We ran HSEsol on the Zn_Si defect in trivanadium silicide [C2] (1/8 substitution) (remark: doubtful: the cells may differ in a second way, such as a distortion that only some of them made, so their differences needn't come from the stated change) and found that its density of states within about 0.4 eV of the Fermi energy is 0.490 states/eV per atom.

When Mg4La2PtCu [Amm2] is calculated with PBEsol, the lowest q = 0 optical phonon frequency ν_opt (minus sign if imaginary) is 67.76 cm⁻¹.

We ran PBEsol on the (010) surface of TiTa₅ intermetallic [P2₁/m] (9.2 Å thin film) and found that its work function is 4.85 eV.

When Co₂Rh₄Ni₅ intermetallic [P-1] is calculated with MACE-MPA-0 (machine-learned potential), the isotropic shear modulus μ (Hill approximation) is 103.0 GPa, the isotropic Young's modulus in the Voigt–Reuss–Hill (VRH) scheme is 267.9 GPa, the maximum zone-centre vibrational frequency of the computational cell is 238.2 cm⁻¹, the formation energy referenced to the P-1 phases of Rh₆Ni₅ and Co₆Ni₅ is 14.91 meV per atom, the Voigt-Reuss-Hill Poisson ratio ν_VRH is 0.301 and the polycrystalline longitudinal sound velocity is 6.004 km/s.

We ran HISS on the (110) surface of Al₂NP [Pmc2₁] (6.0 Å thin film) and found that its calculated energy band gap is 3.39 eV.

We ran r2SCAN on Pd substituting for Si (next to 4 Hf and 4 Si) in HfSi2 [C2/c] (1 in 20) and found that its ΔE_sub is -0.52 eV.

We ran CHGNet 0.3.0 (machine-learned potential) on ordered In₀.₅Al₀.₅P₀.₇₅As₀.₂₅ [P3m1] and found that its volume per atom is 23.9 Å³ per atom.

We ran PET-OMat-S (machine-learned potential) on Ta6RhPt5 [Immm] and found that its isotropic shear modulus μ (Hill approximation) is 112.7 GPa, its isotropic Young's modulus in the Voigt–Reuss–Hill (VRH) scheme is 291.1 GPa, its Voigt-Reuss-Hill Poisson ratio ν_VRH is 0.291, its polycrystalline longitudinal sound velocity is 4.567 km/s, its polycrystalline shear wave velocity is 2.479 km/s and its elastic Debye temperature θD is 324.6 K.

We ran LDA on the v_Zr⁰ defect (next to 2 Ni and 10 Si) in Zr₂NiSi₃ (zirconium nickel silicide) [Fmmm] (24-atom supercell, referenced to the pure elements) (remark: doubtful: it includes the strain energy of another functional's geometry) and found that its defect formation energy is 4.21 eV.

When a neutral In vacancy (5-fold site) in SrMg2In6 [Immm] (36-atom cell) is calculated with r2SCAN-L (remark: doubtful: a label or description may not fit the structure that was computed), the density of states within about 0.4 eV of the Fermi energy is 0.395 states/eV per atom.

When a sheet of In2Ga2Se3Te [Pm] (2 layers) is calculated with HSE06+D3 (remark: doubtful), the electron affinity χ is 4.21 eV.

When the (10-10) surface of Ni₂CuIn₂ intermetallic [P-3m1] (7.1 Å thin film) is calculated with LDA, the work function is 4.64 eV.

We ran PBEsol on Ti₂TaRu₃ intermetallic [Cmmm] and found that its calculated energy band gap is 0.00 eV.

When the C_B defect in Fe₇B₃ (iron boride) [P6₃mc] (1/12 substitution) is calculated with r2SCAN (remark: doubtful: it includes the strain energy of another functional's geometry), the ΔE_sub is 1.05 eV.

We ran SevenNet-0 (machine-learned potential) on the Cu_W defect in beta-tungsten diphosphide (1/12 substitution) and found that its ΔE_sub is 1.69 eV.

We ran r2SCAN on Pt substituting for Co (site 1 of 3) in Co5Ni3 [Cmmm] (1 in 20) and found that its a is 6.969 Å, its unit cell dimension b is 7.152 Å, its lattice constant c is 3.475 Å, its average distance from the dopant site to its 12 nearest neighbors is 2.544 Å and its ΔV_atom/V_atom is 1.681 %.

When ScAg2Zn [P4mm] is calculated with HSE06 (remark: doubtful: it includes the strain energy of another functional's geometry), the formation energy from the elements is -0.18 eV/atom.

Experiment gives Ta2PdS6 (C2/m) a = 11.787, b = 3.272, c = 9.971 Å (diffraction, on the paper's own axes). When Ta₂PdS₆ (tantalum palladium sulfide) [C2/m] is calculated with r2SCAN+rVV10, the a is 11.90 Å, the unit cell dimension b is 3.277 Å and the lattice constant c is 9.994 Å.

When In substituting for Ge (9-fold site) in NiCo2Ge2 [Pmma] (1 in 12) is calculated with PET-OMat-S (machine-learned potential), the ΔE_sub is 0.90 eV.

We ran PBEsol+D3 on AgGaSeS [Pc] (remark: doubtful: it includes the strain energy of another functional's geometry) and found that its formation energy referenced to the Pna21 phases of AgGaS₂ and AgGaSe₂ is 1.976 meV per atom.

We ran HSE06 on the (100) surface of BaCo₂Ge₂ (barium cobalt germanide) [I4/mmm] (4.0 Å thin film) and found that its calculated energy band gap is 0.00 eV.

We ran r2SCAN+D3(BJ) on ordered Zr₀.₅Ti₀.₅Se₂ [P2/m] and found that its density of states within about 0.4 eV of the Fermi energy is 0.178 states/eV per atom.

We ran HSE06 on V₃AgS₆ (vanadium silver sulfide) [R-3] (remark: doubtful: it includes the strain energy of another functional's geometry) and found that its formation energy from the elements is -0.80 eV/atom.

We ran r2SCAN on Ta2NbV2N5 [P3m1] and found that its a is 2.874 Å and its lattice constant c is 13.91 Å.

We ran PBEsol on the Bi_Mg defect in magnesium dioxide [Pa-3] (1/16 substitution) and found that its ΔE_sub is 4.82 eV.

We ran r2SCAN on the Bi_Mo defect (site 1 of 3) in Ti₅Mo₃N₄ (titanium molybdenum nitride) [Pmm2] (1/6 substitution) and found that its ΔE_sub is 3.82 eV.

We ran PET-OMAD-S (machine-learned potential) on NaTaN2 [I-42d] and found that its C44 is 44.23 GPa, its Voigt-Reuss-Hill Poisson ratio ν_VRH is 0.280, its polycrystalline longitudinal sound velocity is 4.296 km/s, its polycrystalline shear wave velocity is 2.374 km/s and its elastic Debye temperature θD is 315.3 K.

We ran LDA on the v_Ag⁰ defect (next to 8 Ag and 4 Au) in AuAg₂ intermetallic [I4₁/amd] (24 atoms per supercell) and found that its density of states within about 0.4 eV of the Fermi energy is 0.301 states/eV per atom.

When the v_N⁰ defect (next to 6 Ta) in Ta₃Nb₂C₂N₃ [P3m1] (40 atoms per supercell) is calculated with optB88-vdW, the density of states within about 0.4 eV of the Fermi energy is 0.438 states/eV per atom.

We ran HSE06 on the (110) surface of CrRh₈ intermetallic [I4/mmm] (11.3 Å thin film) and found that its density of states within about 0.2 eV of the Fermi energy is 0.825 states/eV per atom.

We ran PBEsol on the Scᵢ⁰ defect in Sc₆InS₄ (scandium indium sulfide) [P2₁/m] (44 atoms per supercell) and found that its density of states within about 0.4 eV of the Fermi energy is 0.592 states/eV per atom.

When Sc₃Ru₄In intermetallic [C2/m] is calculated with PET-OMat-S (machine-learned potential), the volume per atom is 16.6 Å³ per atom.